{"compound": "NdNi2Ge2", "space_group": "#139", "method": "GGA-PBE", "volume per atom [Å3/atom]": 17.1}
{"compound": "In6P5As", "space_group": "Pmm2", "method": "GGA-PBE", "E_form [eV atom⁻¹]": -0.23}
{"compound": "Nb6AsP5", "space_group": "#44", "system": "uniaxial strain ∥ [010]: +2.4%", "method": "GGA-PBEsol", "maximum first-shell bond length around niobium [Å]": 2.594, "mean strain normal to the load axis [%]": -0.763}
{"compound": "HfZrTi2O8", "space_group": "C222", "method": "PBE0", "computed minimum vertical band gap [eV]": 4.464}
{"compound": "In2Al2PSb3", "space_group": "#160", "method": "GGA-PBE", "volume per atom [Å3/atom]": 30.8}
{"compound": "hexagonal close-packed lanthanum metal", "system": "+1.6% equibiaxial strain in (0001)", "method": "PET-OMat-S (machine-learned potential)", "volume per atom [Å3/atom]": 38.4, "expt.": "unstrained La (Fm-3m): volume 37.13 Å³/atom (diffraction)"}
{"compound": "CaZnO2", "space_group": "#166", "method": "MACE-MPA-0 (machine-learned potential)", "remark": "without LO-TO splitting", "maximum zone-center phonon frequency (no LO-TO splitting) [cm^-1]": 526}
{"compound": "potassium chlorostannate", "space_group": "#225", "system": "at p = 1 GPa", "method": "GGA-PBEsol", "remark": "without LO-TO splitting", "maximum zone-center phonon frequency (no LO-TO splitting) [cm^-1]": 316, "expt.": "K2SnCl6 (Fm-3m) at ambient pressure: highest zone-centre phonon 322 cm⁻¹ (powder, Raman spectroscopy)"}
{"compound": "B2 ruthenium monoaluminide", "space_group": "#221", "system": "uniaxial strain ∥ [001]: -4.5%", "method": "r²SCAN", "frequency of the lowest Γ-point optical mode (negative values denote imaginary frequencies) [cm^-1]": 326.8}
{"compound": "Ti3P2S3", "space_group": "#189", "method": "DFT-LDA", "remark": "doubtful", "mean density of states in a window of roughly ±0.2 eV centred on E_F [states/eV per atom]": 0.328}
{"compound": "ZrTiO4", "space_group": "I-4m2", "system": "-1% biaxial strain in the (001) plane", "method": "rigid-ion Morse (force field)", "volume per atom [Å3/atom]": 12.8}
{"compound": "Co6Al2C", "space_group": "#123", "method": "r²SCAN", "magnetization M [μB per atom]": 0.64}
{"compound": "ScGaAl2N4", "space_group": "#111", "method": "GGA-PBEsol", "volume per atom [Å3/atom]": 11.6}
{"compound": "Ba2TiSnO6", "space_group": "#225", "method": "vdW-DF-C09", "computed energy gap [eV]": 2.65}
{"compound": "CdSiBi2", "space_group": "#156", "method": "r²SCAN", "⟨v_F⟩ [10⁵ m/s]": 4.185}
{"compound": "InGa5N6", "space_group": "#8", "method": "r²SCAN", "mean Ga-site bond distance (CN = 4) [Å]": 1.965}
{"compound": "Co2Ir2NiCu3", "space_group": "#1", "system": "+1.6% equibiaxial strain in (001)", "method": "MACE-MPA-0 (machine-learned potential)", "E(ε) − E(0) [meV per atom]": 7.165, "half-trace of the in-plane stress tensor (compression negative) [GPa]": 5.555}
{"compound": "Cd2HfGeO6", "space_group": "#146", "method": "GGA-PBEsol", "E_form [eV atom⁻¹]": -2.01}
{"compound": "L12 AuCu3", "space_group": "#221", "system": "uniaxial strain ∥ [001]: +3%", "method": "GGA-PBEsol", "mean density of states in a window of roughly ±0.2 eV centred on E_F [states/eV per atom]": 0.296, "⟨v_F⟩ [10⁵ m/s]": 8.272, "E(ε) − E(0) [meV per atom]": 2.838, "tension-positive uniaxial stress [GPa]": 3.143}
{"compound": "Fe3GaC", "space_group": "Pm-3m", "method": "GGA-PBEsol", "elastic tensor component C44 [GPa]": 73.33, "highest spin moment of any atom [Bohr magnetons]": 1.090, "Voigt-Reuss-Hill Poisson ratio ν_VRH": 0.313, "polycrystalline longitudinal sound velocity [km s⁻¹]": 7.003, "transverse acoustic velocity v_T in polycrystalline form [km s⁻¹]": 3.655, "Debye temperature Θ_D from the average sound velocity [K]": 559.8}
{"compound": "BeCuO2", "space_group": "#122", "method": "MACE-MPA-0 (machine-learned potential)", "elastic tensor component C44 [GPa]": 74.91, "Voigt-Reuss-Hill Poisson ratio ν_VRH": 0.344, "polycrystalline longitudinal sound velocity [km s⁻¹]": 6.732, "transverse acoustic velocity v_T in polycrystalline form [km s⁻¹]": 3.281, "Debye temperature Θ_D from the average sound velocity [K]": 527.9}
{"compound": "Hg6Sb3As", "space_group": "R-3m", "system": "on the lattice of Cd6Sb3As", "method": "HSEsol", "computed energy gap [eV]": 0.00}
{"compound": "YGaN2", "space_group": "#166", "method": "optB86b-vdW", "computed minimum vertical band gap [eV]": 1.973}
{"compound": "AgFeTaO4", "space_group": "P4322", "method": "PBE+U", "E_form [eV atom⁻¹]": -2.13}
{"compound": "rutile hafnium dioxide", "method": "r²SCAN", "directional harmonic mean hole mass ⟨1/m_h*⟩⁻¹ [m_0]": 1.931}
{"compound": "Nd2TiAlO6", "space_group": "#123", "method": "GGA-PBE", "remark": "not the ground state", "mean density of states in a window of roughly ±0.2 eV centred on E_F [states/eV per atom]": 1.067, "spin polarization ratio near the Fermi energy [%]": 96.15, "highest spin moment of any atom [Bohr magnetons]": 3.158}
{"compound": "AlB2N3", "space_group": "Cm", "system": "+1.2% biaxial strain in the (001) plane", "method": "DFT-LDA", "CBM effective mass [m_0]": 2.18}
{"compound": "Na3NbO8", "space_group": "#121", "method": "r²SCAN", "remark": "doubtful", "directional harmonic mean hole mass ⟨1/m_h*⟩⁻¹ [m_0]": 5.919}
{"compound": "W3Re", "space_group": "#71", "system": "+4.5% [001] uniaxial strain, lateral dimensions fixed", "method": "MACE-MPA-0 (machine-learned potential)", "remark": "without LO-TO splitting", "maximum zone-center phonon frequency (no LO-TO splitting) [cm^-1]": 154}
{"compound": "LuYO3", "space_group": "#156", "system": "+2% equibiaxial strain in (0001), other strain components zero", "method": "PET-OMat-S (machine-learned potential)", "E(ε) − E(0) [meV per atom]": 12.43, "half-trace of the in-plane stress tensor (compression negative) [GPa]": 7.234}
{"compound": "Bi2Sb2S3Se3", "space_group": "#160", "system": "uniaxial strain ∥ [1-100]: +0.5%", "method": "PBE+D3(BJ)", "mean strain normal to the load axis [%]": -0.166}
{"compound": "cadmium metastannate", "space_group": "#12", "system": "-1.6% equibiaxial strain in (100)", "method": "GGA-PBEsol", "maximum first-shell bond length around oxygen [Å]": 2.340, "strain perpendicular to the (100) plane [%]": 1.357}